Within PET-MAD-S 1.6 (machine-learned potential), CdTe [P6$_{3}$/mmc, no. 194] is found to have a V/N of 28.6 Å^3/atom. In the lab, CdTe (F-43m) shows a volume of 34.01 Å³/atom (diffraction). Sc3Ga2N5 [I4/mmm] (+2.4% biaxial strain in the (001) plane) was studied in PET-OMat-S+D3(BJ) (machine-learned potential), where its V/N equals 11.0 Å^3/atom. Within PBEsol, BiCu [Fm-3m, no. 225] is found to have a V/N of 21.1 Å^3/atom. Within r2SCAN, Ti2TaPd3Ge3 [Amm2] (+1.5% biaxial strain in the (100) plane) is found to have a V/N of 15.8 Å^3/atom. Within rVV10, WTaS$_{2}$Se$_{2}$ [P3m1, no. 156] ((0001) plane strained biaxially by +0.75%) is found to have a V/N of 21.0 Å^3/atom. Within r2SCAN, 3C-SiC [F-43m, no. 216] (+3.6% uniaxial strain parallel to [110]) is found to have a V/N of 10.6 Å^3/atom. As measured, unstrained SiC (F-43m) has a volume of 10.35 Å³/atom (diffraction). Within r2SCAN, antiperovskite GaCr$_{3}$N [Pm-3m, no. 221] is found to have a V/N of 11.0 Å^3/atom. SrO [P4/nmm, no. 129] was studied in r²SCAN+D3(BJ), where its V/N equals 16.3 Å^3/atom. In the lab, SrO (Fm-3m) shows a volume of 17.19 Å³/atom (298 K, diffraction). Within PET-OMAD-S+D3(BJ) (machine-learned potential), Zr$_{2}$HfGeO$_{8}$ [P-4m2, no. 115] is found to have a V/N of 10.6 Å^3/atom. SnMg$_{3}$S$_{2}$Te$_{2}$ [P4/mmm, no. 123] was studied in PET-OMat-S (machine-learned potential), where its V/N equals 24.6 Å^3/atom. AgW$_{3}$Ta [Cm, no. 8] (P = 7.5 GPa) was studied in r2SCAN, where its V/N equals 16.0 Å^3/atom. Within PBE, Ni$_{3}$IrTi$_{4}$ [P4/mmm, no. 123] is found to have a V/N of 14.0 Å^3/atom. Within Tersoff (force field), Ge$_{5}$Si [P3m1, no. 156] (P = 1 GPa) is found to have a V/N of 21.9 Å^3/atom. Mn$_{2}$LiAsO$_{6}$ [Cmm2, no. 35] was studied in PBE+U, where its V/N equals 11.1 Å^3/atom. Within r2SCAN, ordered In$_{0.5}$Ga$_{0.5}$As$_{0.5}$Sb$_{0.5}$ [Pm, no. 6] is found to have a V/N of 28.8 Å^3/atom. Within PET-OMat-S (machine-learned potential), Co3Cu [Cmmm] is found to have a V/N of 11.1 Å^3/atom. TiO$_{2}$ [P4$_{2}$/nmc, no. 137] was studied in r2SCAN, where its V/N equals 9.8 Å^3/atom. As measured, TiO2 (P42/mnm) has a volume of 10.41 Å³/atom (diffraction). Co$_{4}$B$_{3}$ [C2/c, no. 15] was studied in SevenNet-0 (machine-learned potential), where its V/N equals 8.3 Å^3/atom. Sn3Si4Ge7 [R3m] (R3m order with 29% unlike pairs) was studied in MACE-MPA-0 (machine-learned potential), where its V/N equals 24.8 Å^3/atom. Within PET-OMat-S (machine-learned potential), ordered CdS$_{0.5}$Te$_{0.5}$ [P-4m2, no. 115] ((110) plane strained biaxially by +1%) is found to have a V/N of 31.2 Å^3/atom. Within PBEsol, KAsSiO [R3m] is found to have a V/N of 31.6 Å^3/atom. Au3Ag3Sn2 [Amm2] (-2.4% biaxial strain in the (001) plane) was studied in PBE, where its V/N equals 19.3 Å^3/atom. Within r2SCAN, Sc$_{2}$O$_{2}$Te [I4/mmm, no. 139] is found to have a V/N of 16.3 Å^3/atom. SbSe$_{2}$F [Amm2, no. 38] was studied in PBEsol, where its V/N equals 33.3 Å^3/atom. VTiCa$_{2}$O$_{6}$ [P-1, no. 2] was studied in PBE+U, where its V/N equals 11.4 Å^3/atom. Within PET-MAD-S 1.6 (machine-learned potential), Ga$_{2}$NAs [P3m1, no. 156] ((0001) plane strained biaxially by -1.2%) is found to have a V/N of 16.4 Å^3/atom. Within LDA, ordered Ta$_{0.5}$Nb$_{1.5}$CN [Cm, no. 8] (-1% uniaxial strain parallel to [010]) is found to have a V/N of 12.3 Å^3/atom. MgCr2Si2O8 [P-3c1] was studied in PBE+U, where its V/N equals 12.6 Å^3/atom. ordered ReS1.5Se0.5 [P3m1] (at 1.5 GPa) was studied in r²SCAN+D3(BJ), where its V/N equals 17.8 Å^3/atom. Sn4TaGe3 [P3m1] was studied in LDA, where its V/N equals 28.6 Å^3/atom. Within WC, Na$_{2}$SiO$_{3}$ [Cmc2$_{1}$, no. 36] ((010) plane strained biaxially by -1%) is found to have a V/N of 12.8 Å^3/atom. In experiments on unstrained Na2SiO3 (Cmc21), the volume is 12.58 Å³/atom (diffraction). PbRe$_{3}$VHo$_{9}$ [P6$_{3}$/mmc, no. 194] was studied in PBE, where its V/N equals 24.9 Å^3/atom.